DFT results

W [Im-3m, #229], uniaxial strain ∥ [111]: +0.5%
functional: GGA-PBEsol
cell volume per atom: 16 Å3/atom
measured: unstrained W (Im-3m): volume = 15.85 Å³/atom (diffraction)

Cs3AuI2 [I4/mmm]
functional: PBEsol+D3
cell volume per atom: 49 Å3/atom

titanium tantalum cobalt silicide TiTaCo<sub>2</sub>Si<sub>2</sub> [Amm2, #38], under biaxial strain of -1.2% in the (010) plane
functional: r2SCAN+SOC
cell volume per atom: 13 Å3/atom

CdI2-type GeTe<sub>2</sub>
functional: rVV10
cell volume per atom: 29 Å3/atom

Cd<sub>3</sub>MgS<sub>3</sub>Se [P3m1, #156]
functional: DFT-LDA
cell volume per atom: 24 Å3/atom

ordered Mg<sub>0.6</sub>Zn<sub>0.4</sub>Se [I-4m2, #119], uniaxial strain ∥ [110]: +1%
functional: optB88-vdW
cell volume per atom: 25 Å3/atom

magnesium nickel oxide MgNiO<sub>2</sub> [Pmmm, #47], uniaxial strain ∥ [001]: -3%
functional: GGA-PBEsol
cell volume per atom: 9 Å3/atom

CaPbSSe [R3m, #160]
functional: PET-OMAD-S (machine-learned potential)
cell volume per atom: 26 Å3/atom